r2SCAN+rVV10 predicts that LiPO3 (Ama2) has a volume per atom of 13.7 Å3/atom. When LiPO3 (P21/c) is measured, the volume is 11.91 Å³/atom (diffraction).
r2SCAN meta-GGA predicts that CoTiH3 (Cmcm) has a volume per atom of 6.8 Å3/atom.
r2SCAN meta-GGA predicts that Na3H2(OH) (Cm) has a volume per atom of 12.3 Å3/atom.
r2SCAN meta-GGA gives PdLi3H4 (P-6m2) a volume per atom of 8.5 Å3/atom.